DFT results

| Crystal | Space group | System | Method | Theoretical band gap [eV] | experiment |
|---|---|---|---|---|---|
| Y2NiIn | P4/mmm | - | LDA | 0.00 | - |
| CuS2 (copper disulphide) | R-3m, rhombohedral | (10-10) surface plane, 8.4 Å film | HSE06 | 0.00 | bulk CuS2 (pyrite, Pa-3): band gap 0 eV (a metal, no gap) |
| MgTiZn(100) slab | P4/nmm, tetragonal | 7.9 Å film | HSE06 | 0.00 | - |
| SrB6 (strontium boride) | Pm-3m, cubic | (110) surface plane, 8.9 Å film | TPSS | 0.00 | bulk SrB6 (cubic hexaboride, Pm-3m): band gap 1.15 eV (single crystal, ARPES) |